DFT results

MACE-MPA-0 (machine-learned potential) run on tetragonal V-W compound V3W5 (P4/mmm), (110) face, t_film = 6.5 Å finished: surface energy γ = 3.07 J m-2
LDA run on tetragonal ZnCdSi2As4 (I-4) finished: heat of formation = -0.13 eV per atom
PBEsol+DMFT run on trigonal CV2 (P-3m1), In dopant on a vanadium site, sublattice concentration 1/18 finished: largest local d moment surviving at long times in the paramagnet = 0.153 μB, largest instantaneous d-shell magnetic moment = 1.787 μB
r²SCAN run on rhombohedral Ag3NO3Se (R3c), Sn dopant on a Se site, sublattice concentration 1/4 finished: substitutional energy = -0.09 eV
r²SCAN run on monoclinic GaB3N2P2 (Cm), Zn dopant on a Ga site (3-fold site), sublattice concentration 1/4 finished: density of states N(E) averaged over approximately E_F ± 0.4 eV = 0.035 states/eV per atom
HSE06 run on TlGaO2 (Ima2) finished: V/N = 15.9 Å³/atom
HISS run on Hf-Ru-Rh compound Hf5RuRh4, (110) thin film, approx. thickness 9 Å, Cu instead of the outermost Rh finished: work function Φ = 4.15 eV
HSE06 run on tetragonal Hf-Pd-Al compound HfPd14Al (P4/mmm) finished: density of states N(E) averaged over approximately E_F ± 0.4 eV = 0.615 states/eV per atom
MACE-MPA-0 (machine-learned potential) run on monoclinic calcium hafnium lead oxide Ca2HfPbO6 (P21/c) finished: V/N = 13.5 Å³/atom
PBEsol run on monoclinic strontium uranium copper sulfide Sr2UCu2S5 (C2/m), (010) face, t_film = 5.9 Å finished: largest on-site spin moment = 2.127 μB
PBEsol run on tetragonal Hf-Pd-Cu compound HfPd2Cu (I4/mmm) finished: elastic Debye temperature θ_D = 325.4 K
r²SCAN run on tetragonal indium vanadium oxide InVO4 (I41/a) finished: bulk modulus B = 166 GPa [measured: InVO4 (Cmcm): bulk modulus 69 GPa (powder, synchrotron X-ray diffraction in a diamond-anvil cell)]
PBEsol run on SrTcO3 (C2/m) finished: min. optical phonon freq. at Γ (imag. as negative) = 99.06 cm^-1
PBEsol run on orthorhombic Hf-Ta-Nb compound HfTaNb6 (Amm2), neutral Nb vacancy (site 4 of 4), supercell size: 32 atoms, reference: pure elements finished: defect formation energy = 2.56 eV
TM run on trigonal Ba-Sr-Ag-Zn compound BaSrAg2Zn2 (P-3m1) finished: density of states N(E) averaged over approximately E_F ± 0.4 eV = 0.697 states/eV per atom
PBEsol run on HfNbSn (I4/mmm) finished: heat of formation = -0.35 eV per atom
CAM-B3LYP run on wurtzite CdS (P63mc) finished: calculated maximum gap around the Fermi energy = 4.859 eV, calculated energy of the lowest unoccupied state relative to the highest occupied state = 4.859 eV [measured: band gap 2.5 eV (298 K)]
LDA+U run on monoclinic titanium vanadium oxide TiVO4 (P21/m), (001) face, t_film = 17.9 Å finished: net magnetization = 0.17 μ_B/atom
LDA run on Nb4Mo (I4/m), (110) surface, 15.4 Å film finished: work function Φ = 3.39 eV
PET-MAD-S 1.6 (machine-learned potential) run on tetragonal strontium magnesium gallium germanide SrMgGaGe2 (I-4m2), (100) face, t_film = 4.3 Å finished: surface energy γ = 0.80 J m-2
r²SCAN run on orthorhombic CsClF2 (Pnnm), (001) face, t_film = 9.7 Å finished: ionisation energy = 6.80 eV
r²SCAN run on FrZnI3 (Cmc21), (010) surface, 7.4 Å film finished: calculated band gap = 3.82 eV
r²SCAN run on orthorhombic magnesium zinc oxide Mg2ZnO3 (Ama2), (010) face, t_film = 7.9 Å finished: E_vac − E_CBM = 3.14 eV
PBEsol run on tetragonal cobalt boride Co2B (I4/mcm) finished: V/N = 8.4 Å³/atom [measured: volume 8.85 Å³/atom (diffraction)]